alpha-Al$_2$O$_3$ | SCAN | single-crystal elastic constant C33 514 GPa | single-crystal elastic constant C44 154 GPa | single-crystal elastic constant C66 172 GPa; vs measured: C33 = 502 GPa (sapphire, single crystal), C44 = 147.4 GPa (α), C66 = 170.5 GPa (corundum, single crystal)
villiaumite (NaF) | optB86b-vdW | single-crystal elastic constant C33 106 GPa | single-crystal elastic constant C44 27.3 GPa | single-crystal elastic constant C66 27.3 GPa; vs measured: C44 = 28.1 GPa (cubic, single crystal, 298 K)
chalcopyrite ZnSnAs2 (I-42d) | r2SCAN+D3 | single-crystal elastic constant C33 98.3 GPa | single-crystal elastic constant C44 47.8 GPa | single-crystal elastic constant C66 47.9 GPa
cubic BaTiO$_3$ (No. 221) | PBEsol | single-crystal elastic constant C33 319 GPa | single-crystal elastic constant C44 126 GPa | single-crystal elastic constant C66 126 GPa; vs measured: C44 = 119 GPa (cubic)
chalcopyrite CdSnAs$_2$ (No. 122) | r2SCANh | single-crystal elastic constant C33 78.4 GPa | single-crystal elastic constant C44 37.0 GPa | single-crystal elastic constant C66 35.5 GPa
Ca3Cr2Si3O12 (Ia-3d) | RPBE | single-crystal elastic constant C33 253 GPa | single-crystal elastic constant C44 73.4 GPa | single-crystal elastic constant C66 73.4 GPa; vs measured: C44 = 84 GPa (uvarovite, garnet, single crystal, 298 K)
gray As (No. 166) | optB86b-vdW | single-crystal elastic constant C33 43.1 GPa | single-crystal elastic constant C44 42.5 GPa | single-crystal elastic constant C66 46.0 GPa; vs measured: C33 = 58.7 GPa (single crystal, ultrasonic pulse echo), C44 = 22.57 GPa (295 K, quoted from Pace et al.), C66 = 50 GPa (single crystal, ultrasonic pulse echo)
δ′-LiAl$_3$ | vdW-DF2 | single-crystal elastic constant C33 116 GPa | single-crystal elastic constant C44 28.3 GPa | single-crystal elastic constant C66 28.3 GPa
rhombohedral B$_4$C (No. 166) | r2SCAN0 | single-crystal elastic constant C33 570 GPa | single-crystal elastic constant C44 164 GPa | single-crystal elastic constant C66 214 GPa
CeCoIn$_5$ (No. 123) | RPBE | single-crystal elastic constant C33 108 GPa | single-crystal elastic constant C44 32.4 GPa | single-crystal elastic constant C66 41.3 GPa
Na$_3$Li(SO$_4$)$_2$·6H$_2$O (No. 161) | r2SCAN0 | single-crystal elastic constant C33 59.3 GPa | single-crystal elastic constant C44 14.9 GPa | single-crystal elastic constant C66 17.5 GPa
B2 TiNi | PBE+D3 | single-crystal elastic constant C33 191 GPa | single-crystal elastic constant C44 55.6 GPa | single-crystal elastic constant C66 55.6 GPa; vs measured: C44 = 40 GPa (B2)
BIBO (BiB$_3$O$_6$) | vdW-DF3-opt2 | single-crystal elastic constant C33 124 GPa | single-crystal elastic constant C44 17.9 GPa | single-crystal elastic constant C66 71.1 GPa
rock-salt RbCl (Fm-3m) | vdW-DF2 | single-crystal elastic constant C33 42.8 GPa | single-crystal elastic constant C44 4.7 GPa | single-crystal elastic constant C66 4.7 GPa; vs measured: C44 = 4.8 GPa (rocksalt)
rhombohedral perovskite PrAlO$_3$ | r2SCAN0 | single-crystal elastic constant C33 457 GPa | single-crystal elastic constant C44 137 GPa | single-crystal elastic constant C66 118 GPa